We ran HSEsol on rock-salt potassium iodide and found that its atomic volume is 43 Å^3/atom. Experiment gives it a volume of 43.78 Å³/atom (diffraction).

We ran PBE+U on α-iron tetraphosphide and found that its atomic volume is 15 Å^3/atom. Experiment gives FeP4 (C2221) a volume of 14.13 Å³/atom (diffraction).

When wolframite-type indium orthoniobate is calculated with SCAN, the atomic volume is 12 Å^3/atom. Experiment gives it a volume of 11.96 Å³/atom (diffraction).

When orthorhombic caesium lead bromide (space group Pnma) is calculated with optB88-vdW (remark: it relaxed far from the starting structure), the atomic volume is 40 Å^3/atom. As measured, it has a volume of 39.83 Å³/atom (diffraction).